Simulation summary

crystal & symmetry & measured & method & volume [Å³ per atom] \\
\hline
RaSrEuBiO6 & P-1 & - & r²SCAN & 16.1 \\
BaSrInSn & Amm2, No. 38 & - & r²SCAN & 38.4 \\
EuRuSn3 & Pm-3n & - & r²SCAN & 23.4 \\
BaAuH2 & P21/c & - & r²SCAN & 18.6 \\
KCu$_{3}$O$_{2}$(AsO$_{4}$)$_{2}$ & C2/m, No. 12 & - & r²SCAN & 13.2 \\
Tm5Sb3 & Pnma & volume = 26.37 Å³/atom (273 K, diffraction) & r2SCAN+rVV10 & 26.2 \\
C6H18I2N2 & P21/c & volume = 10.96 Å³/atom (295 K, diffraction) & r2SCAN+rVV10 & 10.5 \\
KTl$_{2}$InCl$_{6}$ & R-3, No. 148 & - & r2SCAN+rVV10 & 29.8 \\
CaZr$_{4}$Ru$_{5}$ & P4/mmm, No. 123 & - & r²SCAN & 17.8 \\
Sc5Co4Al & P4/mmm & - & r²SCAN & 16.4 \\
Au2InAsSe4 & P1 & - & r2SCAN+rVV10 & 25.3 \\
Y$_{4}$ZnSi$_{3}$ & Pmm2, No. 25 & - & r²SCAN & 22.3 \\
Y$_{2}$WO$_{6}$ & P4$_{2}$/mnm, No. 136 & Y2WO6 (P212121): volume = 12.98 Å³/atom (diffraction) & r²SCAN & 13.5 \\
Ti$_{2}$Mo$_{3}$Si$_{4}$ & P2$_{1}$/c, No. 14 & - & r²SCAN & 14.7 \\
V3Mo & Fm-3m & - & r²SCAN & 13.9 \\
Mg$_{9}$Fe$_{3}$Al$_{8}$Si$_{12}$O$_{48}$ & P1, No. 1 & - & r2SCAN+U & 9.4 \\
La$_{3}$AsN & C2/m, No. 12 & - & r2SCAN+rVV10 & 27.8 \\
Cu$_{2}$P & Fm-3m, No. 225 & - & r²SCAN & 13.5 \\
La$_{2}$YCoIn & P4/mmm, No. 123 & - & r²SCAN & 28.8 \\
LiSrLuS$_{3}$ & C2/m, No. 12 & - & r²SCAN & 21.8 \\
Co$_{4}$RhGa$_{5}$ & P4/mmm, No. 123 & - & r²SCAN & 12.0 \\
C7H4N2O2S2 & P21/c & - & r2SCAN+rVV10 & 11.6 \\
Ba$_{3}$In$_{3}$Sn & C2/m, No. 12 & - & r²SCAN & 37.9 \\
Cs2Yb2BiP & P4mm & - & r2SCAN+rVV10 & 38.2 \\